crystal & symmetry & method & result & observed \\
\hline
HfV₃P₂ & No. 107 & HSE12s & density of states within about 0.2 eV of the Fermi level 0.466 states/eV per atom & - \\
D03 Fe3Ga & Fm-3m & HSE06 & density of states within about 0.2 eV of the Fermi level 0.656 states/eV per atom; spin polarisation near the Fermi level 28.45 %; largest spin moment on one atom 3.273 μB & ordered moment 2.5 μB (for Fe) \\